Simulation summary

rev-vdW-DF2 run on Br3GaRb (space group Fm-3m) finished: mean atomic volume = 32 Å3/atom
r2SCAN run on CaMoN2 (space group P-6m2), nonmagnetic calculation finished: formation energy from the elements = -1.1 eV per atom
HSE06 run on cubic TiS2 (space group Fd-3m) finished: formation energy from the elements = -1.4 eV per atom; vs measured: TiS2 (hexagonal, P-3m1): formation enthalpy = -407.1 kJ/mol (298 K)
HSE06 run on BLiO3Zn (space group P1) finished: computed direct gap Eg^dir = 5.94 eV, mass density = 3.66 g/cm^3, decomposition energy ΔEd (compound minus competing phases) = 28 meV atom⁻¹
HSEsol run on SnTe (tin telluride) (space group Pm-3m) finished: mean atomic volume = 27 Å3/atom; vs measured: SnTe (Fm-3m): volume = 31.45 Å³/atom (diffraction)
r2SCAN+U run on spinel magnesium chromite finished: net spin moment = 0.0 μB/atom
PBE run on B4RuU (space group Cmmm) finished: mass density = 10.49 g/cm^3, decomposition energy ΔEd (compound minus competing phases) = -62 meV atom⁻¹, cohesive energy (E_coh) = 6.87 eV per atom, electronic DOS g(EF) = 0.74 per eV per atom
r2SCAN+rVV10 run on KBiNi2O4 (space group P4/mmm) finished: mean atomic volume = 13 Å3/atom
r2SCAN+rVV10 run on CdPo (cadmium polonide) (space group F-43m) finished: net spin moment = 0.0 μB/atom
r2SCAN+rVV10 run on CsFeMnSe3 (space group C2/m) finished: mean atomic volume = 28 Å3/atom
r2SCAN+rVV10 run on AcInMg2Se5 (space group Cmc2_1) finished: shear modulus G = 29.7 GPa, Young's modulus E = 76.2 GPa
PBE with spin-orbit coupling, by independent particles and with the shift to HSE06's gap, at 589 nm run on HfO6Sn2 (space group Pnnm), gap: HSE06, wavelength: 589, thickness: 500 finished: n(589 nm) with SOC (for ħω < direct Eg) = 2.04, SOC-included birefringence at 589 nm (if the photon energy is less than the direct gap) = 0.096
r2SCAN run on GaNi2U (space group P6_3/mmc) finished: mean atomic volume = 16 Å3/atom
r2SCAN+U run on F4FeLi2 (space group I4/mmm) finished: computed direct gap Eg^dir = 3.50 eV
HSE06 run on AuBr2Ca6N3 (space group P-3m1) finished: computed VBM–CBM gap = 1.6 eV
vdW-DF3-opt2 run on BiClHgS2 (space group C2/m) finished: formation energy from the elements = -0.5 eV per atom